Q: What does hybrid DFT (HSE06) give for orthorhombic MgNiO2 (#47)?
A: The largest spin moment on one atom is 1.689 μB.

Task: estimate the TM result for β-O (#166) (+2% biaxial strain in the (0001) plane).
Answer: largest spin moment on one atom 0.801 μB

Task: estimate the DFT (r2SCAN) result for rhombohedral F6MoP (#148).
Answer: largest spin moment on one atom 2.589 μB and median energy of the optical transitions 7.913 eV

Task: estimate the DFT (r2SCAN) result for tetragonal As2BaMn2 (#139).
Answer: largest spin moment on one atom 4.010 μB
In the lab, it shows an ordered moment of 3.9 μB (ThCr2Si2 type, for Mn).

Q: What does DFT (r2SCAN) give for orthorhombic Co2Pt (#63) (spins 90° spiral)?
A: The largest spin moment on one atom is 1.986 μB and the energy relative to the parallel start is 230.6 meV per Co atom.

Task: estimate the MS2 result for OsTlBr6 (R-3m).
Answer: largest spin moment on one atom 1.870 μB

Task: estimate the hybrid DFT (HSE06) result for trigonal MnO2Pb2SSeZn (#156).
Answer: largest spin moment on one atom 4.475 μB

Task: estimate the PBEsol+SOC result for triclinic C14H12CoN2O10 (#2) (at 4 GPa).
Answer: largest spin moment on one atom 0.839 μB and largest orbital moment on one atom, in size 0.059 μB